Computed values

orthorhombic MoNbW6Ta2 (space group Amm2) was studied in HSE06, where its electronic DOS in a window of about ±0.2 eV centered on the Fermi energy equals 0.374 states/eV per atom.
orthorhombic GeSSe (space group Ima2) was studied in PBEsol+D3, where its volume per atom equals 25.9 Å^3/atom.
Within SevenNet-l3i5 (machine-learned potential), cubic AgLaO3 (space group Pm-3m) is found to have a volume per atom of 13.9 Å^3/atom.
Within r²SCAN+rVV10, cubic trimanganese silicide (Mn3Si) (space group Pm-3m) is found to have a volume per atom of 11.9 Å^3/atom. In experiments on Mn3Si (Fm-3m), the volume is 11.67 Å³/atom (diffraction).
beta-tellurium dioxide was studied in rev-vdW-DF2, where its volume per atom equals 15.2 Å^3/atom. In experiments on it, the volume is 15.36 Å³/atom (diffraction).
Within PBEsol, Ca3SnSe4 (space group P4/mmm) is found to have a compression modulus of 53 GPa.
rhombohedral TiSrH4 (space group R-3m) was studied in HISS, where its electronic DOS in a window of about ±0.2 eV centered on the Fermi energy equals 0.182 states/eV per atom, its Voigt–Reuss–Hill shear modulus equals 45.90 GPa, its Young's modulus (Voigt–Reuss–Hill average) equals 114.6 GPa, its elastic stiffness constant C11 equals 118.5 GPa, its elastic stiffness constant C12 equals 49.67 GPa and its elastic stiffness constant C13 equals 41.26 GPa.
Within SevenNet-0 (machine-learned potential), monoclinic Ga2In2P3Sb (space group Cm) is found to have a formation energy from the elements of -0.20 eV per atom.
orthorhombic hafnium germanate (HfGeO4) (space group Cmmm) (-3.6% biaxial strain in the (100) plane) was studied in HSE06, where its volume per atom equals 10.3 Å^3/atom. As measured, unstrained HfGeO4 (I41/a) has a volume of 10.34 Å³/atom (diffraction).
cubic AlPd7 (space group Fm-3m) was studied in PBEsol, where its lowest zone-centre optic mode frequency (negative when imaginary) equals 65.48 cm⁻¹.
Within PBEsol, PbCd4SSe4 (space group R3m) is found to have a formation energy from the elements of -0.49 eV per atom.
Ba2NiF6 (space group I4/mmm) was studied in PBEsol, where its volume per atom equals 14.7 Å^3/atom.
monoclinic Al2Te2S3 (space group C2/m) was studied in HSE06+D3, where its volume per atom equals 26.5 Å^3/atom.
rhombohedral ZnNa4P2 (space group R-3m) was studied in HSE06, where its computed energy band gap equals 1.60 eV.
Within r²SCAN+rVV10, monoclinic Zr3HfLi2N6 (space group Cm) (at 6 GPa) is found to have a computed energy band gap of 2.11 eV.
Hf3Zr2O10 (space group R-3m) was studied in PBEsol, where its electron band mass equals 0.90 mₑ.